{"formula": "GaVGe2 (11-20)", "sg": "P3m1", "case": "8.2 Å film", "xc": "DFT (PBEsol)", "specific surface energy [J/m2]": 0.45}
{"formula": "LuAu3Al7", "sg": "R-3c", "case": "Cd dopant on an Au site (CdAu), 1 in 12", "xc": "DFT (PBE)", "substitution energy E_sub [eV]": 1.97}
{"formula": "NbWS2Se2", "sg": "P3m1", "case": "neutral Se vacancy (next to 3 W), 24-atom cell, from the pure elements", "xc": "optB88-vdW", "remark": "doubtful: it includes the strain energy of another functional's geometry", "ΔE_f [eV]": 2.98}
{"formula": "Nb4Co4Sn3Pb", "sg": "P-43m", "case": "Al substituting for Sn, 1 in 6", "xc": "DFT (PBE)", "computed width of the largest electronic gap close to E_F [eV]": 0.870, "computed electronic gap between occupied and empty levels [eV]": 0.000}
{"formula": "MgZn3O4", "sg": "Amm2", "case": "(010) surface, 11.9 Å film", "xc": "HSE06@PBE", "computed E_g [eV]": 0.20, "experimental value": "MgZn3O4 (alloy, P63mc): band gap 3.83 eV (film, optical absorption)"}
{"formula": "NiCu (11-20)", "sg": "P-6m2", "case": "6.2 Å film", "xc": "DFT (PBEsol)", "nearest-neighbor distance averaged over all atoms [Å]": 2.379, "film thickness t from the outermost nuclear positions [Å]": 4.891, "minimum atomic pair distance r_min [Å]": 2.313}
{"formula": "CrSb", "case": "film, in (10-10) orientation,, about 10 Å thick, with As for the outermost Sb", "xc": "DFT (PBEsol)", "WF [eV]": 4.75}
{"formula": "CuAl6", "sg": "C2/m", "xc": "DFT (PBE)", "N(E) within ~0.2 eV of E_F [states/eV per atom]": 0.386}